Simulation summary

According to HSE06@PBE, Rb4Ca3CdCl12 [Im-3m] (-0.75% [001] uniaxial strain) has a calculated minimum direct energy gap of 6.239 eV.
According to PBE+D3, alpha-quartz silicon dioxide has an energy relative to the Ima2 phase of -68.12 meV/atom.
According to RPBE, ordered AlP0.5As0.5 [P3m1] (+3% [0001] uniaxial strain) has a hole conductivity effective mass (directional harmonic mean) of 0.331 mₑ, a ΔE vs. the undeformed cell of 8.189 meV/atom and an axial stress under uniaxial loading (tensile positive) of 3.868 GPa.
At the GFN1-xTB (tight binding) level, rock-salt silver(I) bromide shows a cell volume per atom of 25.1 A^3/atom. Measurements on AgBr (Fm-3m) find a volume of 24.07 Å³/atom (diffraction).
According to SCAN, MnCoAgSn [F-43m] (+1.6% [111] uniaxial strain) has an average DOS within approximately ±0.2 eV of the Fermi level of 0.361 states/eV per atom, a mean carrier speed at the Fermi energy of 6.475 10⁵ m/s, a spin polarization around the Fermi energy of -36.58 % and a largest atomic spin magnetic moment of 4.020 μB.
At the GW (G0W0 from PBE) level, ordered InSe0.75S0.25 [P3m1] shows a calculated band gap Eg of 1.06 eV.
At the rigid-ion Morse (force field) level, SnGeSi2O8 [Pm] (+2.4% uniaxial strain along [001]) shows a ΔE vs. the undeformed cell of 5.301 meV/atom and an axial stress under uniaxial loading (tensile positive) of 7.434 GPa.
At the revPBE level, RbInZr2O6 [I-42m] (P = 4 GPa) shows a calculated minimum direct energy gap of 1.627 eV.
According to SevenNet-0 (machine-learned potential), Mg2Hg3S4Se [R3m] has a cell volume per atom of 26.2 A^3/atom.
At the PET-OMat-S (machine-learned potential) level, LiCo3Fe3Ge4 [R3m] ((11-20) plane strained biaxially by +0.5%) shows a ΔE vs. the undeformed cell of 0.543 meV/atom and a mean in-plane stress σ∥ (positive = tensile) of 1.352 GPa.
At the DFT-PBE level, Ca4Li2PbBi [R-3m] shows a cell volume per atom of 29.0 A^3/atom.
At the DFT-HSE06 level, stannite-type CZTSe ((001) plane strained biaxially by -1.6%) shows a calculated band gap Eg of 0.62 eV. In the lab, unstrained Cu2ZnSnSe4 (I-4) shows a band gap of 1.0 eV (direct).
At the DFT (LDA) level, ordered Mo0.5W0.5Se2 [P-6m2] shows a calculated minimum direct energy gap of 1.337 eV. When Mo0.5W0.5Se2 (alloy, P63/mmc) is measured, the smallest direct gap is 1.56 eV (optical absorption at room temperature).
According to GFN1-xTB (tight binding), gamma-cuprous iodide [F-43m] has a cell volume per atom of 29.7 A^3/atom. Measurements on it find a volume of 29.08 Å³/atom (diffraction).
According to DFT-PBEsol, niobium(IV) carbide [F-43m] has a cell volume per atom of 13.8 A^3/atom. Experimentally, NbC (Fm-3m) has a volume of 11.16 Å³/atom (diffraction).
According to SevenNet-l3i5 (machine-learned potential), ScAl4BN6 [P3m1] has a cell volume per atom of 10.6 A^3/atom.